First-principles data

Task: estimate the PBEsol result for Zn₅Ni [R32].
Answer: lowest zone-centre optic mode frequency (negative when imaginary) 106.3 1/cm

Q: What does HSE06 give for CsCl-type FeSi (-2% biaxial strain in the (111) plane)?
A: The lowest zone-centre optic mode frequency (negative when imaginary) is 278.4 1/cm.

Task: estimate the PBEsol+U result for ZnAgPO₄ [I-4] (-1.6% biaxial strain in the (001) plane).
Answer: lowest zone-centre optic mode frequency (negative when imaginary) 74.43 1/cm, orientationally averaged electronic relative permittivity ε_r,∞ 3.156, n_avg (long-wavelength limit, mean over directions) 1.777 and birefringence n_∥ − n_⊥ relative to the optic axis 0.002

Q: What does rev-vdW-DF2 give for tungstenite (WS₂) [P6₃/mmc]?
A: The lowest zone-centre optic mode frequency (negative when imaginary) is 26.43 1/cm, the average lattice thermal conductivity at 300 K is 125.8 W m-1 K-1, the κ_L perpendicular to c at 300 K is 187.2 W m-1 K-1, the lattice thermal conductivity κ_L along c at 300 K is 3.112 W m-1 K-1 and the isotopically pure lattice thermal conductivity κ_pure at 300 K, averaged over x, y and z is 176.8 W m-1 K-1.
In experiments on it, the thermal conductivity is 53 W/(m K) (bilayer), the thermal conductivity is 124 W/(m K) (in the basal plane, 295 K) and the thermal conductivity is 1.7 W/(m K) (along c, 295 K).

Task: estimate the PET-OMat-S (machine-learned potential) result for Ni₂Pt₃Ru [P3m1].
Answer: lowest zone-centre optic mode frequency (negative when imaginary) 30.38 1/cm

Q: What does PET-MAD-S 1.6 (machine-learned potential) give for Sn₂Ti [I4/mcm] (remark: doubtful)?
A: The lowest zone-centre optic mode frequency (negative when imaginary) is 51.96 1/cm.

Q: What does r²SCAN+D3(BJ) give for 2H-WSe₂?
A: The lowest zone-centre optic mode frequency (negative when imaginary) is 22.45 1/cm, the average lattice thermal conductivity at 300 K is 40.27 W m-1 K-1, the κ_L perpendicular to c at 300 K is 58.88 W m-1 K-1 and the isotopically pure lattice thermal conductivity κ_pure at 300 K, averaged over x, y and z is 43.38 W m-1 K-1.
Experimentally, it has a thermal conductivity of 40 W/(m K) (in the basal plane, 295 K, time-domain thermoreflectance).

Q: What does PBEsol give for NbCsCl₆ [R-3] (at 8 GPa)?
A: The lowest zone-centre optic mode frequency (negative when imaginary) is 84.95 1/cm.